{"formula": "Gd2 P5 Pd5 Sr2", "sg": "#63", "xc": "PBE+U", "cell volume per atom [A^3/atom]": 19.5}
{"formula": "CdGeP₂ (cadmium germanium phosphide)", "sg": "#160", "case": "under biaxial strain of -3% in the (0001) plane", "measured": "unstrained CdGeP2 (I-42d): volume = 22.15 Å³/atom (diffraction)", "xc": "DFT (PBEsol)", "cell volume per atom [A^3/atom]": 21.9}
{"formula": "Ag (silver)", "measured": "volume = 16.87 Å³/atom (diffraction)", "xc": "DFT-LDA", "cell volume per atom [A^3/atom]": 16.1}
{"formula": "Al1 Cd1 Ga1 S4", "sg": "#82", "xc": "MACE-MPA-0 (machine-learned potential)", "cell volume per atom [A^3/atom]": 23.3}
{"formula": "As1 B1 In1 P1", "sg": "#156", "case": "under biaxial strain of +1.6% in the (101̄0) plane", "xc": "PET-OMAD-S (machine-learned potential)", "cell volume per atom [A^3/atom]": 19.5}
{"formula": "NaCl-type lanthanum arsenide", "measured": "volume = 29.09 Å³/atom (diffraction)", "xc": "DFT (PBEsol)", "cell volume per atom [A^3/atom]": 28.4}
{"formula": "Al2 Cu1", "sg": "#123", "measured": "Al2 Cu1 (I4/mcm): volume = 14.96 Å³/atom (diffraction)", "xc": "DFT (PBE)", "cell volume per atom [A^3/atom]": 16.4}
{"formula": "Pb6 Se7 Sn1", "sg": "#139", "case": "ε_[001] = -2%, uniaxial", "xc": "DFT (PBE)", "cell volume per atom [A^3/atom]": 29.3}
{"formula": "cubic perovskite lead zirconate", "measured": "PbZrO3 (Pbam): volume = 14.25 Å³/atom (300 K, diffraction)", "xc": "r2SCAN meta-GGA", "cell volume per atom [A^3/atom]": 14.4}
{"formula": "VNbSe4", "sg": "P-6m2", "xc": "PBE+D3(BJ)", "cell volume per atom [A^3/atom]": 20.2}
{"formula": "InGaAlP3", "sg": "Cm", "xc": "GFN1-xTB (tight binding)", "cell volume per atom [A^3/atom]": 23.1}
{"formula": "S1 Se1 Zn2", "sg": "#115", "xc": "PET-OMat-S+D3(BJ) (machine-learned potential)", "cell volume per atom [A^3/atom]": 21.0}
{"formula": "C2 Hf1 Si1", "sg": "#186", "case": "external pressure of 10 GPa", "xc": "DFT (PBEsol)", "cell volume per atom [A^3/atom]": 12.3}
{"formula": "MgFe2O4", "sg": "I41/amd", "measured": "MgFe2O4 (P4122): volume = 9.98 Å³/atom (diffraction)", "xc": "PET-OMat-S (machine-learned potential)", "remark": "doubtful", "cell volume per atom [A^3/atom]": 11.1}
{"formula": "Fe₂O₃ (ferric oxide)", "sg": "#167", "case": "under biaxial strain of +1% in the (101̄0) plane", "measured": "unstrained Fe2O3 (C2/c): volume = 10.07 Å³/atom (293 K, diffraction)", "xc": "DFT (PBEsol)", "cell volume per atom [A^3/atom]": 8.5}
{"formula": "C1 Hf1 N4 Ti4", "sg": "#160", "case": "under biaxial strain of -2.25% in the (0001) plane", "xc": "PET-OMat-S (machine-learned potential)", "cell volume per atom [A^3/atom]": 9.9}